Calculated properties

Within WC+SOC, Cu3Au-type PdCu3 (+1% (001) biaxial strain) is found to have a D(E) averaged from about 0.2 eV below to about 0.2 eV above EF of 0.377 states/eV per atom.

BaTaS3 (P63/mmc) was studied in GGA-PBEsol, where its cell volume per atom equals 22.4 Å^3/atom. Experiment gives BaTaS3 (P63/mmc) a volume of 23.31 Å³/atom (diffraction).

Within vdW-DF2, AlGaSbAs (Pmm2, No. 25) is found to have a cell volume per atom of 29.5 Å^3/atom.

beta′-AgZn (Pm-3m) was studied in r²SCAN, where its cell volume per atom equals 15.5 Å^3/atom. In the lab, AgZn (Pm-3m) shows a volume of 15.72 Å³/atom (diffraction).

Ba2RuTaO6 (P4/mmm, No. 123) was studied in MACE-MPA-0 (machine-learned potential), where its lowest zone-centre optic mode frequency (negative when imaginary) equals 87.10 cm⁻¹.

Within WC, Sr2RuO4 (Fmmm, No. 69) (remark: doubtful: it includes the strain energy of another functional's geometry) is found to have a formation energy of -2.35 eV atom⁻¹.

Within r²SCAN, ScTaO4 (Cmc21, No. 36) (uniaxial [010] strain of -1.5%) is found to have a cell volume per atom of 12.6 Å^3/atom.

NaH6TeO6F (R3, No. 146) (uniaxial [0001] strain of -2.4%) was studied in HSE06@PBE, where its theoretical band gap equals 5.51 eV.

Within r²SCAN+SOC, Zr4WSi5 (R-3m, No. 166) (under 6 GPa pressure) is found to have a D(E) averaged from about 0.2 eV below to about 0.2 eV above EF of 0.293 states/eV per atom.

Within GGA-PBE, TaVO5 (P21/m) (+3.38% shear strain between [010] and [001]) (remark: doubtful) is found to have an electron effective mass m* of 4.65 m_0.

NaLiMn2O4 (P2/m, No. 10) (cell parameters taken from NaLiCo2O4) was studied in GGA-PBE, where its D(E) averaged from about 0.2 eV below to about 0.2 eV above EF equals 0.398 states/eV per atom, its DOS spin polarization near EF equals -75.61 % and its maximum spin magnetic moment on a single atom equals 3.411 μ_B.

Within r²SCAN, Ba2Y2Mn4O11 (Cmmm, No. 65) is found to have a maximum spin magnetic moment on a single atom of 3.720 μ_B.